Calculated properties

We ran r2SCAN meta-GGA on lutetium pyrogermanate (Lu2Ge2O7) (C2/m) and found that its volume is 13.7 Å³ per atom. Experiment gives Lu2Ge2O7 (P41212) a volume of 12.57 Å³/atom (diffraction). When O8Sb2ScY (I-4m2) is calculated with DFT-LDA, the mean electron mass is 0.38 electron masses. We ran r2SCAN meta-GGA on AgGa2Ti (P4/mmm) and found that its density is 7.713 g/cm³, its mean distance to the nearest neighbour is 2.792 Å, its lattice constant a is 4.085 Å, its lattice constant c is 3.807 Å and its mean distance from the Ti site to its 12 nearest neighbours is 2.824 Å. We ran r2SCAN+D3(BJ) on AuPt4 (I4/m) and found that its energy of formation is 0.05 eV per atom. We ran r2SCAN+D3(BJ) on antifluorite lithium telluride (Fm-3m) ((001) plane strained biaxially by -1%) (remark: without LO-TO splitting) and found that its top optical phonon is 323 cm⁻¹. We ran r2SCAN+D4 on Al4AsSb3 (P2_1) and found that its energy of mixing from AlAs and AlSb in the Pa-3 structure is 19.91 meV/atom. When TiZnAl (P-6m2) is calculated with GGA-PBEsol, the elastic Debye temperature is 549.7 K. We ran r2SCAN meta-GGA on SiSn (I212121) and found that its energy of formation is 0.13 eV per atom. We ran GGA-PBEsol on Ir3Ga2Al (P4/mmm) (-0.75% biaxial strain in the (001) plane) and found that its energy relative to the unstrained cell is 1.424 meV/atom and its mean in-plane stress, positive in tension is -0.860 GPa. When InN2Sc (R-3m) is calculated with PBEsol on HSE06 bands with spin–orbit coupling (remark: doubtful), the electron mobility at 300 K (mean over directions) is 110.1 cm²/(V s), the electron mobility at 300 K (in the basal plane) is 107.8 cm²/(V s), the electron mobility at 300 K (along c) is 114.6 cm²/(V s), the hole mobility at 300 K (mean over directions) is 166.9 cm²/(V s), the hole mobility at 300 K (in the basal plane) is 213.8 cm²/(V s) and the hole mobility at 300 K (along c) is 72.96 cm²/(V s). When O4Pb2Ti3Zr (Amm2) is calculated with GGA-PBEsol (remark: doubtful), the bulk modulus is 89 GPa. We ran r2SCAN+D3(BJ) on AgAu3La2 (Pmm2) (remark: doubtful: it includes the strain energy of another functional's geometry) and found that its energy of formation is -0.74 eV per atom. When As2Cd2CsK (P4mm) is calculated with mTASK, the hole mass (harmonic mean over directions) is 0.544 m_e. When Ba2MnO6Ti (Fm-3m) is calculated with GGA-PBEsol (remark: not the ground state; without LO-TO splitting), the top optical phonon is 713 cm⁻¹. When lead tetrachloride (PbCl4) (C2/c) (at 3 GPa) is calculated with rev-vdW-DF2, the lowest optical phonon at the zone centre (negative if imaginary) is 40.90 cm⁻¹. We ran r2SCAN0+SOC on γ-tungsten trioxide (+1% axial strain in the [010] direction) and found that its volume is 13.2 Å³ per atom. In experiments on unstrained WO3 (P21/c), the volume is 13.22 Å³/atom (diffraction). When C4Si3Ti (P3m1) (+1.6% axial strain in the [0001] direction) is calculated with GFN1-xTB (tight binding), the volume is 11.4 Å³ per atom. We ran r2SCAN meta-GGA on AuCuZn4 (P4/mmm) and found that its volume is 14.0 Å³ per atom. When AlGaMgS2SeTe (P1) ((001) in-plane biaxial strain of +1.6%, no out-of-plane cell relaxation) is calculated with SOGGA, the calculated smallest direct gap is 1.909 eV. We ran r2SCAN+rVV10 on Mo2SSe2Te (P3m1) and found that its energy of formation is -0.46 eV per atom. We ran r2SCAN+D3(BJ) on O8Sc3Y (Cm) and found that its volume is 11.0 Å³ per atom. We ran r2SCAN meta-GGA on Al4Ge2LaNi (R-3m) ((0001) plane strained biaxially by +1%) and found that its strain normal to the (0001) plane is -0.513 %. We ran r2SCAN meta-GGA on Ag2HgS3SnTe (Cm) (remark: doubtful: the gap is so narrow that the bands may be crossed or inverted) and found that its calculated smallest direct gap is 0.121 eV. When HfRh2Zn (Immm) is calculated with r2SCAN+SOC, the density of states within about 0.4 eV of the Fermi level is 0.247 states/eV per atom.